When rhombohedral ordered Mg0.4Cd0.6S0.6Te0.4 (R3m, #160) is calculated with PET-OMat-S (machine-learned potential) (remark: without LO-TO splitting), the ω_max(Γ) is 351 cm⁻¹.
We ran r2SCAN on monoclinic AuAlS2 (P2/c, #13) (uniaxially strained by +1.5% along [001]) and found that its total energy per atom referenced to zero strain is 1.560 meV per atom and its uniaxial stress (+ tensile, − compressive) is 1.750 GPa.
When trigonal SrInAlGe2 (P3m1, #156) is calculated with RPA@r2SCAN, the formation energy from the elements is -0.39 eV/atom.
We ran LDA on tetragonal YAu2Ga2 (I4/mmm, #139) and found that its computed energy band gap is 0.00 eV.
When orthorhombic Y2MnRe3Al4C2 (Fmmm, #69) is calculated with r2SCAN, the total magnetic moment per atom is 0.12 μ_B/atom.
When pyrite-type platinum diphosphide (Pa-3, #205) is calculated with HSE06, the formation energy from the elements is -0.86 eV/atom.
When LuZr3In2 (P-3m1) is calculated with PET-OMat-S (machine-learned potential) (remark: without LO-TO splitting), the ω_max(Γ) is 180 cm⁻¹.
We ran PBEsol on tetragonal lithium indium oxide and found that its CBM effective mass is 0.29 mₑ.
When 3R-copper indium oxide (uniaxially strained by -0.75% along [11-20]) is calculated with PBEsol, the lowest Γ-point phonon frequency excluding acoustic modes (imaginary reported as negative) is 125.2 cm⁻¹.
We ran rev-vdW-DF2 on tetragonal aluminum arsenide (P4/nmm, #129) (remark: without LO-TO splitting) and found that its ω_max(Γ) is 381 cm⁻¹. When AlAs (zinc blende, F-43m) is measured, the highest zone-centre phonon is 363 cm⁻¹ (Raman).
We ran PBEsol on trigonal Mo6B2Ge (P312, #149) and found that its electronic density of states near the Fermi level (within about 0.4 eV) is 0.601 states/eV per atom, its VRH shear modulus G is 68.78 GPa, its Young's modulus (Voigt–Reuss–Hill average) is 182.9 GPa, its maximum phonon frequency at Γ (simulation cell) is 665.9 cm⁻¹, its energy relative to the composition-weighted average of Mo2Ge and Mo2B in their P-31m forms is 177.2 meV per atom and its Poisson's ratio from the Hill-averaged bulk and shear moduli is 0.330.
We ran PBEsol on BeHg3S4 (I-42m) and found that its formation energy from the elements is -0.38 eV/atom.
When tetragonal CaLa2Zn3 (P4/mmm, #123) is calculated with PBEsol, the lowest Γ-point phonon frequency excluding acoustic modes (imaginary reported as negative) is 65.20 cm⁻¹.
We ran SevenNet-l3i5 (machine-learned potential) on tetragonal TiTa2Cr (P4/mmm, #123) and found that its formation energy from the elements is 0.02 eV/atom.
When tetragonal Ag2ZnSiTe4 (I-4, #82) is calculated with r2SCAN (remark: without LO-TO splitting), the ω_max(Γ) is 334 cm⁻¹.
When rhombohedral MgInAlO4 (R3m, #160) (uniaxially strained by +2% along [0001]) is calculated with MS0, the total energy per atom referenced to zero strain is 2.980 meV per atom and the uniaxial stress (+ tensile, − compressive) is 4.250 GPa.
When monoclinic ordered MgSi0.5Ge0.5O3 (C2/m, #12) is calculated with MS0, the volume per atom is 8.6 Å³/atom.
We ran MS0 on tetragonal ordered AlP0.5As0.5 (P-4m2, #115) (pressure: 8 GPa) and found that its volume per atom is 20.1 Å³/atom.
We ran r2SCAN on Sr4PbO5 (I4) and found that its formation energy from the elements is -2.62 eV/atom.
We ran HSE06 on rhombohedral B2PBi (R3m, #160) (same cell size and shape as B2PSb) and found that its computed minimum vertical band gap is 1.533 eV.
We ran HSE06 on orthorhombic ordered Cd0.2Mg0.8S0.4Se0.6 (Imm2, #44) and found that its computed minimum vertical band gap is 3.035 eV and its m_h* (harmonic average over directions) is 0.688 mₑ.
We ran AM05 on rhombohedral GaAl3BAs5 (R3m, #160) (-2.25% biaxial (0001) strain at constant perpendicular cell length) and found that its computed energy band gap is 0.36 eV.
We ran r2SCANh on rhombohedral RbAg2RhF6 (R-3, #148) (biaxially strained by -0.8% in the (11-20) plane) and found that its computed energy band gap is 3.23 eV.
When rock salt quicklime (Fm-3m, #225) (biaxially strained by +1.6% in the (111) plane) is calculated with rigid-ion Morse (force field), the total energy per atom referenced to zero strain is 3.803 meV per atom and the mean in-plane stress (negative in compression) is 2.748 GPa.